First-principles data

At the r2SCAN meta-GGA level, tetragonal AlNaSi (P4/nmm) shows a cell volume per atom of 20.7 Å3/atom. In experiments on AlNaSi (P4/nmm), the volume is 21.03 Å³/atom (diffraction). At the r2SCAN+rVV10 level, Ba3Fe2O5Se (P4/mmm) shows a density of electronic states g(E) within roughly 0.4 eV on either side of the Fermi level of 0.196 states/eV per atom, a DOS spin polarization near EF of -52.24 % and a maximum atom-resolved spin moment of 3.868 Bohr magnetons. At the AM05 level, tetragonal Ni6CoMn (P4/mmm) (biaxially strained by +1.6% in the (001) plane, cell otherwise fixed) (remark: doubtful: it includes the strain energy of another functional's geometry) shows an E_strained − E_unstrained of 10.33 meV/atom. At the rigid-ion Morse (force field) level, orthorhombic ordered Mg0.5Zn0.5O (Pmn21) (+1% [010] uniaxial strain) shows an E_strained − E_unstrained of 0.080 meV/atom and a stress along the uniaxial loading direction (positive for tension) of 0.227 GPa. At the DFT (PBE) level, MnP-type CrP (-1.5% (100) biaxial strain) shows a length of lattice vector a of 5.392 angstrom, a length of lattice vector b of 3.017 angstrom, a c-axis length of 5.853 angstrom, a density ρ of 5.788 g/cc, a mean NN distance of 2.302 angstrom and a smallest first-neighbour distance of chromium of 2.302 angstrom. In the lab, CrP (Pnma) shows a = 5.36, b = 3.11, c = 6.02 Å (on the paper's own axes). In the lab, unstrained CrP (Pnma) shows a density of 5.49 g/cm³ (theoretical density). At the PET-OMat-S (machine-learned potential) level, tetragonal NbTiC2 (P4/mmm) (remark: without LO-TO splitting) shows a highest Γ-point phonon frequency of 596 cm⁻¹. According to WC, C15 ScAl2 (Fd-3m) has a cell volume per atom of 17.9 Å3/atom. According to DFT (PBEsol), orthorhombic Sn8AuCo (C222) has a length of lattice vector a of 6.406 angstrom, a length of lattice vector b of 11.31 angstrom, a c-axis length of 6.388 angstrom, a density ρ of 8.649 g/cc and a mean NN distance of 2.685 angstrom. At the PET-OMAD-S (machine-learned potential) level, trigonal Al6P3As2Sb (P3m1) shows a G_VRH of 33.61 GPa, a VRH-averaged elastic modulus E of 87.01 GPa, an elastic tensor component C11 of 116.3 GPa, an elastic tensor component C12 of 53.77 GPa, an elastic tensor component C13 of 37.93 GPa and an elastic tensor component C33 of 143.2 GPa. At the GFN1-xTB (tight binding) level, orthorhombic ordered W0.75Mo0.25S2 (Pmm2) (-1.5% (010) biaxial strain) shows a conduction-band effective mass of 1.11 mₑ. At the PET-OMat-S (machine-learned potential) level, MnZnS2 (Cm) shows a G_VRH of 23.48 GPa, a VRH-averaged elastic modulus E of 62.56 GPa, a Poisson's ratio (Voigt–Reuss–Hill average) of 0.332, a vL (polycrystal) of 5.082 km s⁻¹, a vt (polycrystal) of 2.548 km s⁻¹ and a Debye temperature from elastic wave velocities of 307.6 K. At the WC level, marcasite FeTe2 (Pnnm) (remark: doubtful: so small a gap may close between the k-points) shows a calculated electronic band gap of 0.05 eV. As measured, FeTe2 (Pnnm) has a band gap of 0.92 eV (thermal gap). According to rev-vdW-DF2, tetragonal Sn5PbO6 (P4mm) (+3% (001) biaxial strain) has a length of lattice vector a of 3.987 angstrom, a c-axis length of 14.29 angstrom, a density ρ of 6.557 g/cc, a mean NN distance of 2.279 angstrom, a smallest first-neighbour distance of tin of 2.266 angstrom and a d_max from Sn to its first coordination shell of 2.297 angstrom. According to WC, fluorite-type BaCl2 (+1% [001] uniaxial strain) has a calculated minimum direct energy gap of 5.601 eV. According to HSE06 hybrid DFT, trigonal LiNaSO (P3m1) has a calculated electronic band gap of 1.51 eV. At the GFN1-xTB (tight binding) level, monoclinic SnGeSi4N8 (Pm) shows a conduction-band effective mass of 1.51 mₑ. At the DFT (PBE) level, anatase HfO2 shows a density ρ of 8.238 g/cc, a mean NN distance of 2.066 angstrom, a length of lattice vector a of 4.005 angstrom, a c-axis length of 10.58 angstrom and a smallest separation between any hafnium atom and another atom of 2.066 angstrom. In experiments on HfO2 (phase not stated), the density is 10.2 g/cm³. According to r2SCAN meta-GGA, FeSi-type RhSi has a bulk modulus of 245 GPa. According to RPBE, CaCu5-type LaCo5 (P6/mmm) has a net magnetic moment μ of 1.20 μ_B/atom. Experimentally, it has a saturation moment per atom of 1.18 μB (CaCu5 type). At the RPBE level, orthorhombic FeAgBaAs2 (F222) shows a calculated electronic band gap of 0.00 eV. According to DFT (PBEsol), orthorhombic ordered Ge0.5Sn0.5Se2 (Imma) (remark: doubtful) has a density of electronic states g(E) within roughly 0.4 eV on either side of the Fermi level of 0.320 states/eV per atom. At the optB88-vdW level, orthorhombic ordered GaTe0.5S0.5 (Ima2) (remark: doubtful: it includes the strain energy of another functional's geometry) shows a formation enthalpy of -0.42 eV per atom. At the MACE-MPA-0 (machine-learned potential) level, rock-salt YSe (Fm-3m) (-2% biaxial strain in the (001) plane) (remark: without LO-TO splitting) shows a highest Γ-point phonon frequency of 195 cm⁻¹. At the r2SCAN+D4 level, trigonal CdZn2Mg3S3Se3 (P31m) shows a calculated minimum direct energy gap of 2.414 eV.